Calculated properties

formula & space group & system & method & result & observed \\
\hline
C4H9P7 & P21/m & - & HSE06+D3(BJ) & calculated E$_{g}$ (direct) 2.244 eV & - \\
alpha-Na$_{2}$CO$_{3}$ & - & biaxially strained by -1.5% in the (0001) plane & HSE06 & calculated E$_{g}$ (direct) 4.954 eV; E(ε) − E(0) 2.379 meV per atom; direction-averaged in-plane stress σ$_{ip}$ (positive for tension) -2.091 GPa & - \\
cubic Mg$_{2}$GeO$_{4}$ & Fd-3m & at 5 gigapascals & r2SCAN & calculated E$_{g}$ (direct) 4.248 eV & Mg2GeO4 (spinel, Fd-3m): optical gap 5.1 eV (film, spectroscopic ellipsometry) \\
monoclinic Bi$_{2}$InS$_{4}$I & C2/m & - & HSE06 & calculated E$_{g}$ (direct) 2.121 eV; harmonic average of the effective mass of holes over crystal directions 0.756 m₀ & - \\
orthorhombic KLaHf$_{2}$O$_{6}$ & Amm2 & at 7.5 gigapascals & r2SCAN & calculated E$_{g}$ (direct) 4.290 eV & - \\
orthorhombic CIF$_{3}$ & Cmc2$_{1}$ & - & HSEsol & calculated E$_{g}$ (direct) 4.663 eV & - \\
triclinic C$_{9}$H$_{7}$P$_{3}$ & P-1 & (001) plane strained biaxially by +2%, remaining dimensions unchanged & DD-RSH-CAM & calculated E$_{g}$ (direct) 2.875 eV & - \\
trigonal GaB$_{2}$NP$_{2}$ & P3m1 & keeping the GaB$_{2}$NAs$_{2}$ lattice & HISS & calculated E$_{g}$ (direct) 2.075 eV & - \\
Ba3Al2O6 & I4/mmm & - & HSE06 & calculated E$_{g}$ (direct) 3.070 eV & - \\
orthorhombic CsAsS$_{3}$ & Immm & - & HSE06 & calculated E$_{g}$ (direct) 2.700 eV & - \\
wurtzite-derived Mg$_{2}$PN$_{3}$ & - & - & LDA & calculated E$_{g}$ (direct) 4.353 eV & - \\
alpha-cristobalite GeO2 & P41212 & -2% uniaxial strain along [100] & HSE06 & calculated E$_{g}$ (direct) 5.571 eV; E(ε) − E(0) 1.181 meV per atom; σ (uniaxial, tension positive) -0.886 GPa & unstrained GeO2 (rutile, P42/mnm): band gap 4.68 eV (10 K, optical absorption) \\
tetragonal SrCdF$_{4}$ & I4$_{1}$/a & keeping the SrZnF$_{4}$ lattice & PBEsol & calculated E$_{g}$ (direct) 4.250 eV & - \\
beta-quartz-type AlPO$_{4}$ & - & biaxially strained by -2% in the (0001) plane & HSE06@PBE & calculated E$_{g}$ (direct) 7.477 eV & - \\
Si2H2Cl4 & P21/c & - & PBE0-1/3 & calculated E$_{g}$ (direct) 7.215 eV & - \\
Pb3CdS2Se2 & R3m & -2.25% biaxial strain in the (11-20) plane & HSE12s & calculated E$_{g}$ (direct) 0.912 eV & - \\